Simulation summary

AgTlGeBr6 (P312); SevenNet-l3i5 (machine-learned potential) (remark: without LO-TO splitting); ω_max(Γ): 199 cm⁻¹
3R-tantalum disulfide (R3m, rhombohedral), uniaxially strained by -3% along [0001]; rVV10 (remark: without LO-TO splitting); ω_max(Γ): 390 cm⁻¹; vs measured: unstrained TaS2 (2H, P63/mmc): highest zone-centre phonon = 400 cm⁻¹ (Raman spectroscopy)
zinc-blende CdS (F-43m), +0.8% uniaxial strain along [111]; GGA-PBEsol (remark: without LO-TO splitting); ω_max(Γ): 232 cm⁻¹; vs measured: CdS (F-43m): highest zone-centre phonon = 246 cm⁻¹ (film, 4.1 nm, 100 K, in situ resonant Raman)
CaMgAu2 (P4/mmm); LDA (remark: without LO-TO splitting); ω_max(Γ): 255 cm⁻¹
trigonal YHf2N3 (P-3m1, trigonal), uniaxially strained by -1% along [0001]; SevenNet-0 (machine-learned potential) (remark: without LO-TO splitting); ω_max(Γ): 431 cm⁻¹
ScCo2Ag (P4/mmm); MACE-MPA-0 (machine-learned potential) (remark: without LO-TO splitting); ω_max(Γ): 243 cm⁻¹
cubic Ta3PtN (Pm-3m, cubic); SevenNet-0 (machine-learned potential) (remark: without LO-TO splitting); ω_max(Γ): 330 cm⁻¹
beta1-Cu3Al; MACE-MPA-0 (machine-learned potential) (remark: without LO-TO splitting); ω_max(Γ): 286 cm⁻¹
tetragonal Sr2CdMoO6 (I4/m, tetragonal); SevenNet-0 (machine-learned potential) (remark: without LO-TO splitting); ω_max(Γ): 752 cm⁻¹
trigonal Cd2Al2Se5 (P-3m1, trigonal); LDA (remark: without LO-TO splitting); ω_max(Γ): 461 cm⁻¹
trigonal Pb3Ge2Sn (P3m1, trigonal); PET-OMat-S (machine-learned potential) (remark: without LO-TO splitting); ω_max(Γ): 227 cm⁻¹
trigonal germanium selenide (GeSe) (P3m1, trigonal), same cell size and shape as GeS; LDA (remark: without LO-TO splitting); ω_max(Γ): 261 cm⁻¹; vs measured: unstrained GeSe (gamma, hexagonal layered, P63mc): highest zone-centre phonon = 269 cm⁻¹ (Raman spectroscopy)